Ca₂LaSbO₆ in P2₁, monoclinic, spin-unpolarized | r2SCAN meta-GGA | E_f: -2.9 eV/atom
LiBiGe3Te5 in R3m | r2SCAN+D4 | mean atomic volume: 28 Å^3/atom
KY₅S₈ in C2/m, monoclinic, (001) surface plane | r2SCAN meta-GGA | specific surface energy: 0.5 J/m2
Ba(BF₄)₂ in C2/m, monoclinic | r2SCAN meta-GGA | E_f: -3.5 eV/atom
sigma-Ta₂Al, double counting: fixed, bands: r2scan, kelvin: 600 | r2SCAN+DMFT at 600 K with a fixed double counting | DMFT magnetic-ion character of the band-edge states (lesser of the two edge values, 0 if there is no gap or a broad band defines it): 0.00 %
Zn3V2O8 in Cmce | r2SCAN meta-GGA | bulk modulus B: 131 GPa [measured: bulk modulus 120 GPa (orthorhombic ambient phase, 300 K, high-pressure synchrotron powder XRD)]
Y₂Ru in I4/mcm, tetragonal | r2SCAN meta-GGA | E_f: -0.3 eV/atom
Y₄Zr₃O₁₂ in P1̄, triclinic | HSE06 with spin-orbit coupling | Eg,dir − Eg (HSE06+SOC): 0.13 eV | SOC-induced band gap narrowing (HSE06): 0.00 eV
ScNbSi in Pnma, orthorhombic | r2SCAN meta-GGA | elastic shear modulus: 61 GPa | Young's modulus E: 157 GPa
Ti₄ZnGa₅ in P4/m, tetragonal, (130) surface plane | r2SCAN meta-GGA | specific surface energy: 1.6 J/m2
ZnInAsTe in R3m, rhombohedral | derived from G₀W₀@HSE06 | band gap increase from HSE06 to G0W0: 0.30 eV
alpha-Sr3(PO4)2 in R-3m | HSE06 hybrid DFT | theoretical smallest direct gap: 7.61 eV
Nb₂Fe₃Si in P6₃/mmc, hexagonal | r2SCAN meta-GGA | elastic shear modulus: 109 GPa | Young's modulus E: 272 GPa
GdCoGa₅ in P4/mmm, tetragonal, (102) surface plane | r2SCAN meta-GGA | workfunction: 4.1 eV
ScMoSi in P6̄2m, hexagonal, (101̄0) surface plane | r2SCAN meta-GGA | workfunction: 3.6 eV
Cu3AlS4 in I-42m | r2SCAN meta-GGA | net magnetic moment μ: 0.0 Bohr magnetons per atom
rhombohedral BaTiO₃, (123̄2) surface plane | r2SCAN meta-GGA | specific surface energy: 1.1 J/m2
C₂H₆Se₂ in Fdd2, orthorhombic | evGW0 from r2SCAN | Eg^dir (evGW₀): 4.74 eV
MnPt₂Se₆ in P3̄1m, trigonal | r2SCAN meta-GGA | E_f: -0.5 eV/atom
stannite CuZn₂GaSe₄ | HSE06 hybrid DFT | theoretical electronic band gap: 1.8 eV
CaPtGe2 in Immm | r2SCAN meta-GGA | net magnetic moment μ: 0.0 Bohr magnetons per atom
SrV₃O₈ in Cm, monoclinic | r2SCAN meta-GGA | ρ_calc: 4.17 g/cm³ | energy relative to competing phases: 88 meV/atom | cohesive energy (E_coh): 5.91 eV/atom
Mg₂BN₂Br in R3̄m, rhombohedral | r2SCAN meta-GGA | bulk modulus B: 79 GPa
Hf3SiO8 in P-43m | r2SCAN meta-GGA | bulk modulus B: 253 GPa
CsCl-type TiBe, (221) surface plane | r2SCAN meta-GGA | specific surface energy: 2.8 J/m2
Ti2GaC MAX phase in P63/mmc | the RPA on the bulk modulus (on r2SCAN's orbitals) | RPA bulk modulus: 148 GPa
MgHgZn₂Se₄ in I4̄2m, tetragonal | GW (G₀W₀@HSE06) | theoretical electronic band gap: 2.4 eV
TaMo₇ in Immm, orthorhombic, (114) surface plane | r2SCAN meta-GGA | workfunction: 4.5 eV
CaAu₆Bi₂ in P3m1, trigonal | r2SCAN meta-GGA | E_f: -0.3 eV/atom
Y3Pd in Pnma | r2SCAN meta-GGA | maximum local moment m_max: 0.07 Bohr magnetons | magnetic polarization J: 0.07 T | unsigned degree of spin polarisation at EF: 7 %
V₂RuN in P6₃/mmc, hexagonal, (101̄0) surface plane | r2SCAN meta-GGA | specific surface energy: 2.3 J/m2
YRu₂Si₂ in I4/mmm, tetragonal, spin-unpolarized | r2SCAN meta-GGA | theoretical electronic band gap: 0.0 eV